We ran r2SCAN+D3 on C15 YFe2 (space group Fd-3m) and found that its average volume per atom is 16.3 Å³/atom.

In the lab, TlSe (I4/mcm) shows a volume of 28.02 Å³/atom (diffraction). When tetragonal TlSe (space group I4/mcm) is calculated with vdW-DF3-opt2, the average volume per atom is 28.4 Å³/atom.

Experiment gives ZnSiAs2 (I-42d) a formation enthalpy of -92.9 kJ/mol. We ran HSE06 on chalcopyrite ZnSiAs2 (space group I-42d) and found that its formation enthalpy is -0.27 eV per atom.

When lead bismuth vanadium oxide (Pb3BiV3O12) (space group Cc) is calculated with r2SCAN, the formation enthalpy is -2.10 eV per atom.

Measurements on Mg2SiO4 (Pnma) find a formation enthalpy of -2174 kJ/mol (298 K). When olivine magnesium orthosilicate is calculated with revTPSS, the formation enthalpy is -2.88 eV per atom.

In experiments on Ta2AlC (P63/mmc), the shear modulus is 121 GPa (211 MAX phase), the Young's modulus is 292 GPa (211 MAX phase) and the Poisson's ratio is 0.2 (211 MAX phase). We ran vdW-DF3-opt2 on Ta2AlC MAX phase (space group P63/mmc) and found that its modulus of elasticity in shear (isotropic) is 126 GPa, its Young's modulus (isotropic average) is 312 GPa, its Poisson coefficient ν in the isotropic approximation is 0.241, its elastic stiffness coefficient c11 is 347 GPa, its elastic stiffness coefficient c12 is 120 GPa and its elastic stiffness coefficient c13 is 134 GPa.

When Bi2MnTe4 (manganese bismuth telluride) (space group R-3m) is calculated with revPBE+D3 (remark: D3 may have made this false), the incompressibility is 44 GPa.

Experimentally, Co2B (I4/mcm) has a volume of 8.85 Å³/atom (diffraction). We ran PBE on Co2B (dicobalt boride) (space group I4/mcm) and found that its average volume per atom is 8.7 Å³/atom.

When Si2ON2 (Cmc21) is measured, the formation enthalpy is -888 kJ/mol (powder, 298.15 K, Knudsen-cell mass spectrometry). When Si2ON2 (space group Cmc21) is calculated with RPBE, the formation enthalpy is -1.45 eV per atom.

We ran vdW-DF3-opt2 on half-Heusler ZrNiSn (space group F-43m) and found that its incompressibility is 129 GPa.

We ran PBE on intermetallic HoAu2 (space group I4/mmm) and found that its formation enthalpy is -0.89 eV per atom.

As measured, CuSe3Br (Pmna) has a volume of 24.80 Å³/atom (diffraction). When CuSe3Br (space group Pmna) is calculated with BEEF-vdW, the average volume per atom is 28.5 Å³/atom.

Experiment gives ZnF2 (P42/mnm) a highest zone-centre phonon of 522 cm⁻¹ (rutile, single crystal, B2g mode). When rutile ZnF2 (space group P42/mnm) is calculated with B3LYP (remark: without LO-TO splitting), the highest-frequency Γ mode without LO–TO splitting is 503 cm-1.

When Na2Zn3(SeO3)4 (space group C2/c) is calculated with r2SCAN, the E_coh is 3.71 eV per atom.

When K2NiF4-type Ba2ZrS4 (r2SCAN+rVV10 optimized structure) is calculated with r2SCANh, the calculated band-gap energy is 1.43 eV.

We ran r2SCAN0 on Cs2CrO4 (space group Pnma) and found that its calculated band-gap energy is 5.87 eV.